PBEsol gives Al<sub>2</sub>NiY [Cmcm] a heat of formation of -0.66 eV per atom.

PBEsol predicts that Na2Ta4O11 [R-3c] has a cell length a of 6.200 angstrom and a cell length c of 36.762 angstrom. In experiments on Na2Ta4O11 (R-3c), a = 6.209, c = 36.609 Å (natrotantite).

optB88-vdW predicts that sphalerite (zinc monosulfide) has an average volume per atom of 20.1 Å³ per atom. Measurements on it find a volume of 19.09 Å³/atom (diffraction).

PBE0 predicts that dysprosium orthovanadate [I4<sub>1</sub>/amd] has an average volume per atom of 13.2 Å³ per atom. Experiment gives DyVO4 (I41/amd) a volume of 13.42 Å³/atom (diffraction).

HSE06 gives caesium bismuth bromide perovskite a heat of formation of -1.36 eV per atom.

PBE predicts that marcasite-type ruthenium diarsenide [Pnnm] has a heat of formation of -0.38 eV per atom.

MACE-MPA-0 (a learned potential that was trained on PBE), at its own relaxed structure and not DFT's predicts that Ge<sub>2</sub>Hf<sub>3</sub> [P4/mbm] has an average volume per atom of 18.7 Å³ per atom.

r²SCAN+D4 predicts that BiP<sub>2</sub>S<sub>7</sub>Tl<sub>2</sub> [C2/c] has a cell length a of 23.114 angstrom, a cell length b of 6.722 angstrom, a cell length c of 18.675 angstrom and a ∠(a, c) of 120.97 °.

r²SCAN0 gives palmierite-type barium orthovanadate a calculated minimum direct band gap of 6.80 eV. In the lab, it shows a band gap of 3.57 eV (powder, UV-vis diffuse reflectance).

LDA gives BaGd<sub>2</sub>O<sub>5</sub>Zn [Pnma] a net magnetic moment μ of 0.00 μB per atom.

rev-vdW-DF2 gives ISSc [Pmmn] a cell length a of 3.890 angstrom, a cell length b of 5.070 angstrom and a cell length c of 8.882 angstrom.

r²SCAN gives zincblende carborundum a static dielectric constant of 9.7. Experiment gives it a static permittivity of 10 (3C).

r²SCAN gives Si-wadeite (potassium tetrasilicate) an average volume per atom of 12.0 Å³ per atom. Experimentally, K2Si4O9 (P63/m) has a volume of 12.00 Å³/atom (diffraction).

PBE0 predicts that CsMnBr3 [P63/mmc] has a K<sub>0</sub> of 12 GPa.

BEEF-vdW predicts that cubic lutetium sesquioxide has an average volume per atom of 14.5 Å³ per atom. In the lab, Lu2O3 (Ia-3) shows a volume of 14.04 Å³/atom (diffraction).

HSE06 predicts that BaSO4 [Pnma] has a heat of formation of -2.35 eV per atom. In experiments on it, the formation enthalpy is -1473 kJ/mol (barite, 298 K).

vdW-DF2 gives platinous sulfide [P4<sub>2</sub>/mmc] a heat of formation of -0.48 eV per atom. Experiment gives it a formation enthalpy of -20.18 kcal/mol (298 K).

r²SCAN+D4 predicts that beta-B<sub>2</sub>HfO<sub>5</sub> has an average volume per atom of 8.4 Å³ per atom.

HSE06 predicts that CuIn<sub>3</sub>K<sub>2</sub>Se<sub>6</sub> [C2/c] has an average volume per atom of 30.0 Å³ per atom. Experimentally, it has a volume of 28.88 Å³/atom (293 K, diffraction).

PBE+D3 gives Ca<sub>3</sub>LiO<sub>6</sub>Os [R-3c] a heat of formation of -2.37 eV per atom.

HSE06+D3 gives matlockite-type SrClF [P4/nmm] a heat of formation of -3.58 eV per atom.

r²SCAN0 predicts that GaZr<sub>2</sub> [I4/mcm] has an average volume per atom of 20.3 Å³ per atom. In experiments on it, the volume is 20.39 Å³/atom (diffraction).

B3LYP gives indium orthovanadate [Cmcm] (r2SCAN-optimized structure) a calculated band gap of 4.98 eV.

PBE gives cubic cadmium(II) telluride a long-wavelength transverse optical (TO) phonon frequency of 130 cm-1. Measurements on it find a zone-centre TO phonon of 140 cm⁻¹ (zincblende, 300 K, FIR reflectivity and Raman).

rev-vdW-DF2 gives GGG [Ia-3d] an average volume per atom of 12.0 Å³ per atom. In experiments on it, the volume is 11.87 Å³/atom (diffraction).

PBEsol gives rocksalt columbium carbide [Fm-3m] a heat of formation of -0.62 eV per atom. Experimentally, it has a formation enthalpy of -138 kJ/mol (298 K).

PBE+D3 predicts that orthorhombic dysprosium ferrite has a clamped-ion dielectric permittivity ε(∞) of 12.3.

MS2 gives Li2ZrF6 [P-31m] a heat of formation of -3.41 eV per atom.

optB88-vdW gives Re<sub>4</sub>Si<sub>7</sub> [Cm] a cell length a of 23.384 angstrom, a cell length b of 3.176 angstrom, a cell length c of 8.351 angstrom and a ∠(a, c) of 93.07 °.

LDA predicts that Sr2YTaO6 [P21/c] (remark: of the electrons alone, at long wavelengths) has an index of refraction (n) of 2.11 and a linear birefringence of 0.0132.

revTPSS gives rocksalt barium monoselenide a heat of formation of -2.19 eV per atom. In the lab, it shows a formation enthalpy of -89 kcal/mol (298.15 K).

r²SCANh predicts that rutile TiO2 [P42/mnm] has a calculated minimum direct band gap of 3.10 eV. Experiment gives TiO2 (P42/mnm) a smallest direct gap of 3.2 eV (rutile).